{"formula": "CdHgSSe", "sg": "P3m1", "xc": "Stillinger-Weber (force field)", "lowest optical phonon at the zone centre (negative if imaginary) [cm⁻¹]": 38.79}
{"formula": "IrCo2Al", "sg": "P4/mmm", "xc": "PBEsol", "lowest optical phonon at the zone centre (negative if imaginary) [cm⁻¹]": 153.4}
{"formula": "TiSiO4", "sg": "Cmmm", "case": "+2% uniaxial strain along [001], other dimensions held", "xc": "PBE", "lowest optical phonon at the zone centre (negative if imaginary) [cm⁻¹]": -77.96}
{"formula": "Al2AsN", "sg": "P4/mmm", "case": "-3% strain applied along the [100] axis", "xc": "PBE+D3(BJ)", "lowest optical phonon at the zone centre (negative if imaginary) [cm⁻¹]": -325.8}
{"formula": "WO3", "sg": "Pm-3m", "case": "+1% biaxial strain in the (001) plane, other dimensions held", "xc": "PBEsol", "remark": "doubtful", "lowest optical phonon at the zone centre (negative if imaginary) [cm⁻¹]": -333.6}
{"formula": "Cs2CuAlBr6", "sg": "Fm-3m", "xc": "r2SCAN", "lowest optical phonon at the zone centre (negative if imaginary) [cm⁻¹]": -38.71}
{"formula": "rock salt lithium hydride", "case": "applied [110]–[001] shear of +5.4%", "xc": "PBEsol", "lowest optical phonon at the zone centre (negative if imaginary) [cm⁻¹]": 625.5, "mean electronic relative permittivity": 4.725, "long-wavelength refractive index (mean over directions)": 2.174, "lab value": "unstrained LiH (Fm-3m): electronic permittivity 3.6 (table mostly at 300 K), refractive index 1.9847 (at 589.2 nm, 298 K, prism refraction)"}
{"formula": "α-quartz-type beryllium fluoride", "xc": "MACE-MPA-0+D3(BJ) (machine-learned potential)", "lowest optical phonon at the zone centre (negative if imaginary) [cm⁻¹]": 90.67}
{"formula": "half-Heusler VFeSb", "xc": "PBEsol", "lowest optical phonon at the zone centre (negative if imaginary) [cm⁻¹]": 224.2}
{"formula": "MgZnO2", "sg": "P-6m2", "case": "+1.6% strain along [0001], no Poisson relaxation", "xc": "PET-OMAD-S (machine-learned potential)", "lowest optical phonon at the zone centre (negative if imaginary) [cm⁻¹]": 176.1}
{"formula": "ferroelectric orthorhombic zirconia", "case": "-1.5% (001) biaxial strain", "xc": "PBEsol", "lowest optical phonon at the zone centre (negative if imaginary) [cm⁻¹]": 126.5, "mean electronic relative permittivity": 5.526, "long-wavelength refractive index (mean over directions)": 2.351, "lab value": "unstrained ZrO2 (cubic, Fm-3m): refractive index 2.2536 (at 361.051 nm, 298 K, yttria-stabilised cubic zirconia); unstrained ZrO2 (phase not stated): electronic permittivity 4.8 (refractive index squared)"}
{"formula": "TiAuAg2", "sg": "P4/mmm", "xc": "EAM (force field)", "lowest optical phonon at the zone centre (negative if imaginary) [cm⁻¹]": 108.2}
{"formula": "tetragonal perovskite lead titanate", "xc": "RPBE+U", "remark": "doubtful: it relaxed to a cell whose proportions differ from the given one's by over 8%", "lowest optical phonon at the zone centre (negative if imaginary) [cm⁻¹]": 90.17, "mean electronic relative permittivity": 5.427, "long-wavelength refractive index (mean over directions)": 2.330, "birefringence (extraordinary less ordinary index)": 0.019, "lab value": "electronic permittivity 6.25, refractive index 2.75 (tetragonal, at 589 nm)"}
{"formula": "MoSi2-type Au2Al", "sg": "I4/mmm", "case": "under 12 GPa", "xc": "EAM (force field)", "lowest optical phonon at the zone centre (negative if imaginary) [cm⁻¹]": 110.5}
{"formula": "CsCdI2Br", "sg": "Pmmm", "case": "+2.4% strain along [010], no Poisson relaxation", "xc": "PET-MAD-S 1.6 (machine-learned potential)", "lowest optical phonon at the zone centre (negative if imaginary) [cm⁻¹]": 27.53}
{"formula": "AgAuRe2O8", "sg": "I-4", "xc": "MACE-MPA-0+D3(BJ) (machine-learned potential)", "remark": "doubtful: it relaxed to a cell whose proportions differ from the given one's by over 8%", "lowest optical phonon at the zone centre (negative if imaginary) [cm⁻¹]": 43.05}
{"formula": "bronze-phase titanium dioxide", "xc": "PET-OMat-S (machine-learned potential)", "lowest optical phonon at the zone centre (negative if imaginary) [cm⁻¹]": 115.5}
{"formula": "RbLiTaNbO6", "sg": "R3m", "xc": "MACE-MPA-0+D3(BJ) (machine-learned potential)", "lowest optical phonon at the zone centre (negative if imaginary) [cm⁻¹]": -45.47}
{"formula": "wurtzite indium arsenide", "sg": "P63mc", "xc": "PET-MAD-S 1.6 (machine-learned potential)", "lowest optical phonon at the zone centre (negative if imaginary) [cm⁻¹]": 49.10}
{"formula": "Ni2RuGe", "sg": "Fm-3m", "xc": "PBE", "lowest optical phonon at the zone centre (negative if imaginary) [cm⁻¹]": 140.4}
{"formula": "wurtzite AlN", "sg": "P63mc", "case": "-1.2% uniaxial strain along [0001]", "xc": "PBEsol", "lowest optical phonon at the zone centre (negative if imaginary) [cm⁻¹]": 239.0, "mean electronic relative permittivity": 4.549, "long-wavelength refractive index (mean over directions)": 2.133, "birefringence (extraordinary less ordinary index)": 0.051, "lab value": "unstrained AlN (P63mc): electronic permittivity 4.6; unstrained AlN (wurtzite, P63mc): refractive index 2.15 (300 K, infrared)"}
{"formula": "BST50", "sg": "I4mm", "case": "+1.5% strain applied along the [100] axis", "xc": "PBEsol", "lowest optical phonon at the zone centre (negative if imaginary) [cm⁻¹]": -138.9, "mean electronic relative permittivity": 6.383, "long-wavelength refractive index (mean over directions)": 2.526, "lab value": "Ba0.5Sr0.5TiO3 (alloy, Pm-3m): electronic permittivity 5.48 (298 K, square of refractive index, film deposited at 50% OMR, refractive index squared), refractive index 2.37 (film, at 600 nm, 298 K)"}
{"formula": "BaMgF2Cl2", "sg": "R-3m", "xc": "PET-MAD-S 1.6 (machine-learned potential)", "lowest optical phonon at the zone centre (negative if imaginary) [cm⁻¹]": -145.0}
{"formula": "ZrNbSi2", "sg": "Pmmm", "case": "under 7.5 GPa", "xc": "PBEsol", "lowest optical phonon at the zone centre (negative if imaginary) [cm⁻¹]": 64.63}
{"formula": "indium monotelluride", "sg": "I4/mcm", "xc": "PBEsol", "lowest optical phonon at the zone centre (negative if imaginary) [cm⁻¹]": -39.88}
{"formula": "rock-salt SrS", "sg": "Fm-3m", "case": "+3% uniaxial strain along [001]", "xc": "PBEsol", "lowest optical phonon at the zone centre (negative if imaginary) [cm⁻¹]": 138.0}
{"formula": "trigonal tellurium", "sg": "P3221", "case": "+1.2% strain applied along the [0001] axis", "xc": "PET-MAD-S 1.6 (machine-learned potential)", "lowest optical phonon at the zone centre (negative if imaginary) [cm⁻¹]": 82.85}
{"formula": "1T-hafnium diselenide", "sg": "P-3m1", "case": "under 2 GPa", "xc": "PBE+D3(BJ)", "lowest optical phonon at the zone centre (negative if imaginary) [cm⁻¹]": 105.2}
{"formula": "wurtzite SiGe", "sg": "P63mc", "case": "-2.4% biaxial strain in the (11-20) plane", "xc": "PBEsol", "lowest optical phonon at the zone centre (negative if imaginary) [cm⁻¹]": 54.15}
{"formula": "ZrNi2", "sg": "Fd-3m", "xc": "PET-OMat-S (machine-learned potential)", "lowest optical phonon at the zone centre (negative if imaginary) [cm⁻¹]": 91.69}
{"formula": "P-gold(I) bromide", "xc": "MACE-MPA-0+D3(BJ) (machine-learned potential)", "lowest optical phonon at the zone centre (negative if imaginary) [cm⁻¹]": 22.50}
{"formula": "BiInGa2O6", "sg": "R3", "xc": "SevenNet-l3i5 (machine-learned potential)", "lowest optical phonon at the zone centre (negative if imaginary) [cm⁻¹]": 103.8}